cubic BaSnO$_3$ (Pm-3m) by revTPSS -> volume 14.4 Å³ per atom; vs expt.: volume 13.87 Å³/atom (diffraction)
NaAuO (Cmme) by PBE+D4 -> volume 18.7 Å³ per atom
monoclinic Cd4SSeTe2 (Pm, no. 6), (001) plane strained biaxially by +2.4% by optB88-vdW -> volume 32.9 Å³ per atom
Ca2AsCl (P3m1), +1.5% biaxial strain in the (0001) plane by DFT (PBEsol) -> volume 29.7 Å³ per atom
monoclinic Mg$_4$SSe$_3$ (Cc) by DFT (PBEsol) -> volume 25.2 Å³ per atom
hexagonal NaLiSe$_2$ (P6$_3$/mmc) by r2SCAN meta-GGA -> volume 22.3 Å³ per atom
cubic TaC by DFT (PBE) -> volume 11.2 Å³ per atom; vs expt.: volume 11.04 Å³/atom (diffraction)
W5Ge3Si7 (Fmm2), +2.25% biaxial strain in the (001) plane by MACE-MPA-0 (machine-learned potential) -> volume 14.5 Å³ per atom
Ba2RuNbO6 (P4/mmm), +1.5% biaxial strain in the (110) plane by DFT (PBEsol) -> volume 13.4 Å³ per atom
tetragonal Mn$_3$Zn (I4/mmm) by DFT (PBEsol) -> volume 11.8 Å³ per atom
tetragonal CuSnO$_2$ (I4mm) by DFT (PBE) -> volume 16.1 Å³ per atom
monoclinic Nb$_2$Se$_3$ (P2$_1$/m), -1.2% uniaxial strain parallel to [100] by PET-OMAD-S (machine-learned potential) -> volume 19.5 Å³ per atom; vs expt.: unstrained Nb2Se3 (P21/m): volume 20.02 Å³/atom (diffraction)
rhombohedral Ga$_4$AsSb$_3$ (R3m) by DFT (PBEsol) -> volume 27.1 Å³ per atom
Ta2Nb2AsP3 (C2), -1% uniaxial strain along [100] by DFT (PBE) -> volume 16.3 Å³ per atom
trigonal YScGaN$_3$ (P3m1) by LAK -> volume 12.1 Å³ per atom
hexagonal Fe$_2$GeSi (P-6m2) by MACE-MPA-0 (machine-learned potential) -> volume 13.5 Å³ per atom
Mo2S3Se (P21/m) by GFN1-xTB (tight binding) (remark: doubtful: it relaxed to a cell whose proportions differ from the given one's by over 8%) -> volume 18.5 Å³ per atom
CuAu-I-type Ga$_2$AsSb by PBE+D3 -> volume 26.5 Å³ per atom
rhombohedral In$_2$TeSe (R3m) by PBE+D3 -> volume 33.5 Å³ per atom
C14 Laves phase NbFe$_2$ (P6$_3$/mmc), (0001)-plane biaxial strain: -1.5% by MEAM (force field) -> volume 13.5 Å³ per atom
SnBi2Se4 (I-4m2) by DFT (PBE) -> volume 30.5 Å³ per atom
L12 La$_3$In by PBE+D3(BJ) -> volume 31.0 Å³ per atom; vs expt.: volume 32.88 Å³/atom (diffraction)
trigonal Sb$_3$Al$_3$PAs$_5$ (P3m1) by DFT-LDA -> volume 26.3 Å³ per atom
orthorhombic BaCaTi$_2$O$_6$ (Cmcm) by DFT (PBEsol) -> volume 11.9 Å³ per atom